Simulation summary

## cubic potassium metatantalate
r2SCAN meta-GGA results
longitudinal speed of sound in a polycrystal: 7.476 km/s
transverse speed of sound in a polycrystal: 4.397 km/s
elastic Debye temperature: 620.9 K
experiment: Debye temperature 594 K (cubic perovskite, from elastic constants)

## Nb<sub>2</sub>Ta<sub>6</sub>Ti (10-10) (space group P-3m1), 8.0 Å thin film
HSEsol results
computed band gap: 0.0 eV

## AlPt<sub>6</sub>Sc (space group P4/mmm), neutral Al antisite on the Sc site, 32-atom supercell
r2SCAN meta-GGA results
density of states within about 0.4 eV of the Fermi level: 0.547 states/eV per atom

## ordered Mg<sub>0.5</sub>Cd<sub>0.5</sub>S (110) (space group Pmc2<sub>1</sub>), 14.1 Å thin film
DFT-LDA results
ionization potential: 6.4 eV

## MgS<sub>2</sub>SeZn<sub>2</sub> (space group Imm2)
r2SCAN meta-GGA results
lattice constant a: 3.924 Å
lattice constant b: 3.943 Å
lattice constant c: 16.78 Å

## In<sub>3</sub>Ti<sub>5</sub> (space group P6<sub>3</sub>/mcm), Al substitutional on In, 1 out of 12
r2SCAN meta-GGA results
lattice constant a: 8.027 Å
lattice constant c: 5.428 Å
mean distance from the doped site to its 11 nearest neighbours: 2.854 Å
change in volume per atom: -0.916 %

## Al<sub>2</sub>C<sub>4</sub>Ta<sub>3</sub>Zr<sub>3</sub> (space group P3m1)
r2SCAN meta-GGA results
lattice constant a: 3.211 Å
lattice constant c: 19.36 Å

## HfPo (space group Fm-3m)
DFT (PBEsol) results
volume: 26 Å³ per atom
experiment: HfPo (P63/mmc): volume 23.95 Å³/atom (diffraction)

## N<sub>2</sub>TiZr<sub>2</sub> (space group C2/m)
r2SCAN meta-GGA results
lattice constant a: 10.16 Å
lattice constant b: 4.682 Å
lattice constant c: 6.214 Å
density: 6.358 g/cm³
mean distance to the nearest neighbour: 2.117 Å
β of the conventional cell: 114.2 °

## GaAl5P6 (space group P31m), neutral P vacancy (site 1 of 3), 36-atom cell, from the pure elements
SevenNet-l3i5 (machine-learned potential) results
defect formation energy: 3.6 eV

## Co<sub>4</sub>IrNi<sub>3</sub> (space group P3m1)
HSE12s results
remark: doubtful: the run may have ended in a false, metastable or unconverged electronic or spin state
density of states within about 0.2 eV of the Fermi level: 0.327 states/eV per atom
spin polarisation near the Fermi level: -33.61 %
largest spin moment on one atom: 2.264 μB

## B<sub>2</sub>PSb (11-20) (space group R3m), 6.9 Å thin film
rev-vdW-DF2 results
ionization potential: 5.3 eV

## Cs<sub>2</sub>Se<sub>4</sub>SrZn<sub>2</sub> (space group C2/m)
HSE06 hybrid DFT results
shortest distance between two atoms: 2.411 Å

## TaNbN (space group P21/m), (001) surface, 10.8 Å film
optB88-vdW results
surface energy: 3.1 J/m²

## AuGe<sub>2</sub>Zr (101) (space group P4/nmm), 14.4 Å thin film
HSE06 hybrid DFT results
computed band gap: 0.0 eV

## Hf<sub>3</sub>Si<sub>2</sub> (space group P4/mbm), Ni substitutional on Hf (4-fold site), 1 out of 18
AM05 results
remark: doubtful: it includes the strain energy of another functional's geometry
substitution energy: 1.4 eV

## Pd7CuP2 (space group I4/mmm)
PET-MAD-S 1.6 (machine-learned potential) results
bulk modulus: 147 GPa

## NbWCo4 (space group P-3m1), Ti substituting for Nb, 1 in 6
HSE06 hybrid DFT results
density of states within about 0.4 eV of the Fermi level: 0.830 states/eV per atom

## Cl<sub>6</sub>CsMgTl (space group P312), S substitutional on Cl, 1 out of 18
r2SCAN meta-GGA results
net spin moment of the cell: 1 μB
largest spin moment on one atom: 0.731 μB

## sinoite (disilicon dinitride oxide), Rh substitutional on Si, 1 out of 12
DFT (PBEsol) results
net spin moment of the cell: 1 μB
largest spin moment on one atom: 0.505 μB

## Ca<sub>2</sub>Ga<sub>4</sub>InPt<sub>3</sub> (space group P-4m2), neutral In antisite on the Ca site, pure-element reservoirs, 30-atom supercell
MACE-MPA-0 (machine-learned potential) results
defect formation energy: 2.1 eV

## AsGa<sub>2</sub>In<sub>5</sub>P<sub>6</sub> (space group R3m), Al substitutional on Ga (next to 4 P), 1 out of 6
vdW-DF3-opt1 results
computed gap between filled and empty levels: 0.072 eV

## CoP<sub>2</sub>SrV (space group I-4m2)
HSE06 hybrid DFT results
density of states within about 0.2 eV of the Fermi level: 0.223 states/eV per atom
spin polarisation near the Fermi level: 15.65 %
largest spin moment on one atom: 1.442 μB

## Al<sub>2</sub>CrCu (space group P4/mmm), Fe substitutional on Cr, 1 out of 8
r2SCAN meta-GGA results
density of states within about 0.4 eV of the Fermi level: 0.432 states/eV per atom
spin polarisation near the Fermi level: 14.14 %
net spin moment of the cell: 20.41 μB
largest spin moment on one atom: 2.927 μB